formula, symmetry, case, functional, remark, result, expt.
SnGe2Te3, P3m1, -, r2SCAN+rVV10, -, heat of formation -0.11 eV per atom, -
BN, P63/mmc, -, an optimally tuned hybrid, -, calculated energy gap 6.24 eV, "optical gap 5.9 eV (hexagonal (hBN), electron energy loss spectroscopy)"
YTh5N4, P-3m1, -, r²SCAN, -, volume per atom 20.9 Å3/atom, -
HfTa3C4, Pm-3m, -, r²SCAN, -, volume per atom 11.4 Å3/atom, -
MgI2, P42/mnm, -, r²SCAN, -, theoretical density 4.35 g/cm^3; energy above the convex hull of competing phases 73 meV per atom; cohesion energy 2.56 eV per atom, "MgI2 (P-3m1): cohesive energy 180 kcal/mol, or 2.602 eV per atom; MgI2 (hexagonal, P-3m1): density 4.43 g/cm³"
Hg3As2S6, P-3, -, r2SCAN+rVV10, -, total magnetic moment per atom 0.00 Bohr magnetons per atom, -
TiSn2O6, P42/mnm, temperature: 300, Boltzmann equation in r2SCAN, -, "directionally averaged lattice thermal conductivity κ_L at 300 K from the r2SCAN phonon BTE 18.78 W m⁻¹ K⁻¹; r2SCAN phonon thermal conductivity κ_ph in the direction of poorest heat conduction at 300 K 17.6 W m⁻¹ K⁻¹; κ_ph anisotropy ratio (max/min, 300 K, r2SCAN-BTE) 1.20; average phonon linewidth-to-frequency ratio at 300 K from the Boltzmann transport equation with r2SCAN 1.40 %; fraction of the phonon thermal conductivity carried by interband tunneling at 300 K (r2SCAN BTE) 3.00 %", -
LuB3O6, Ibam, -, HSE06, -, calculated lowest direct bandgap 7.22 eV, -
GdAu3O6, C2/c, -, r²SCAN, -, theoretical density 10.19 g/cm^3; energy above the convex hull of competing phases -11 meV per atom; cohesion energy 4.23 eV per atom, -
Ge2S3, P63/mmc, -, "r2SCAN, from the optical spectrum", -, conduction-electron plasma energy 3.82 eV, -
Ca2Fe3Sb(PO4)6(11-26) surface, R3, -, r2SCAN+U, perhaps lowered by a distortion, surface formation energy 0.88 J/m^2, -
Ca2InS3(0001) surface, P-3m1, -, r2SCAN+rVV10, -, work function 4.60 eV, -
Cu2Ti3Nb2O12, P-1, -, DD-r2SCANH with spin-orbit coupling, -, DD-r2SCANH minimum direct gap minus fundamental gap 0.05 eV, -
SrMo2O7, P21/c, (001) surface, r²SCAN, -, surface formation energy 0.20 J/m^2, -
YWN3, Pbca, temperature: 300, "Boltzmann equation in PET-MAD, on a structure that the potential relaxed and DFT didn't", -, "mean lattice thermal conductivity κ_L at 300 K (BTE, machine learning potential) 3.32 W m⁻¹ K⁻¹; BTE-calculated κ_latt in the direction of easiest heat flow at 300 K (ML interatomic potential) 5.86 W m⁻¹ K⁻¹; κ_L along the lowest-κ direction at 300 K (MLIP, BTE) 1.84 W m⁻¹ K⁻¹; ratio of maximum to minimum directional lattice thermal conductivity at 300 K from the Boltzmann transport equation with a machine learning interatomic potential 3.19; Tr(κ_L)/3 of the isotope-pure crystal at 300 K from the phonon Boltzmann equation with an ML interatomic potential 3.33 W m⁻¹ K⁻¹; average phonon broadening relative to mode frequency at 300 K from the BTE with a machine-learning force field 1.90 %", -
ZrRu2, P63/mmc, (11-20) surface, r²SCAN, -, work function 4.24 eV, -
CsCuO, Cmcm, "temperature: 900, bands: hse06, carriers: electrons, doping: 19", "AMSET without the carriers' screening of phonons (r2SCAN's bands fitted to HSE06's, with spin-orbit coupling)", -, "electron mobility at 900 K (AMSET) 1 cm² V⁻¹ s⁻¹; electron mobility μ_e at 900 K along the second-highest-mobility axis (AMSET) 1 cm² V⁻¹ s⁻¹; fraction of electron scattering due to polar phonons in the pure crystal at 900 K 98 %; Fröhlich scattering rate for electrons in the pristine material at 900 K 1244.2 per ps; μ_e (n = 10¹⁹ cm⁻³, 900 K, AMSET) 1 cm² V⁻¹ s⁻¹; electrical conductivity at an electron concentration of 10¹⁹ cm⁻³ and 900 K (AMSET) 2 S/cm", -
AcZnIn, P63mc, pair: In Zn, "PET-MAD, in a cluster expansion on structures that the potential relaxed and DFT didn't", from a poor fit and not scaled to DFT, antisite fraction at 1000 K (MLIP cluster expansion scaled to DFT) 50 %; chemical ordering energy from a cluster expansion fitted to a machine-learning potential and rescaled to DFT 12 meV per atom, -
TiTaNb2C2N2, R-3m, -, r²SCAN, -, theoretical density 9.08 g/cm^3; energy above the convex hull of competing phases 65 meV per atom; cohesion energy 7.39 eV per atom; DOS at the Fermi level 0.37 per eV per atom, -
Ag2CdSnTe4, I-4, "temperature: 300, bands: hse06, carriers: holes, doping: 19", phonons at Γ and the response to a field (r2SCAN), -, static dielectric constant used in AMSET 13.7; polar phonon effective energy ħω_eff 17 meV, -
ScAsS, P3m1, -, r²SCAN, -, cohesion energy 4.74 eV per atom; DOS at the Fermi level 0.212 per eV per atom, -
LaOS, Cmce, -, r2SCAN's bands fitted to HSE06's (with spin-orbit coupling), -, E_g of the adopted band structure in HSE06 with spin-orbit interaction 2.49 eV, -
CsSc4SbS4, P-6m2, -, r²SCAN, -, theoretical density 4.19 g/cm^3; energy above the convex hull of competing phases 27 meV per atom; cohesion energy 4.95 eV per atom; DOS at the Fermi level 0.41 per eV per atom, -
Be16BC7, R3m, -, r²SCAN, -, G 178 GPa; E 408 GPa, -
ThAsS, P4/nmm, -, "r2SCAN+rVV10, for the best-conducting or the mean polarisation", above a zero of ε1 at 2.26 eV that is too damped to count, first plasmon energy E_p (best-conducting or mean polarisation) 17.72 eV, -
Ta3Ge, Pnma, (100) surface, r²SCAN, -, work function 3.71 eV, -
NaNi3O6, C2/m, -, r2SCAN+U, -, volume per atom 11.5 Å3/atom, -
Ni2RhIr2, C2/m, -, r²SCAN, -, volume per atom 12.7 Å3/atom, -
Rb2Hg2Cd4Te7, P42nm, -, HSE06, -, total magnetic moment per atom 0.00 Bohr magnetons per atom, -
InGaSe2Cl2, P21, -, HSE06, -, calculated energy gap 3.41 eV, -
YNi2CuBe2, Cmmm, -, PBEsol, -, "lowest intraband plasma frequency over all polarization directions 3.74 eV; largest plasma energy ħω_p along any direction 7.36 eV; plasma frequency for light polarized along a 3.74 eV; plasma frequency along the b axis 3.80 eV; plasma frequency ω_p along c 7.36 eV; RMS Fermi velocity v_F,rms 5.27 10⁵ m/s", -
La3Mg2, I4/mmm, -, r²SCAN, the magnetic order is undecided, total magnetic moment per atom 0.00 Bohr magnetons per atom, -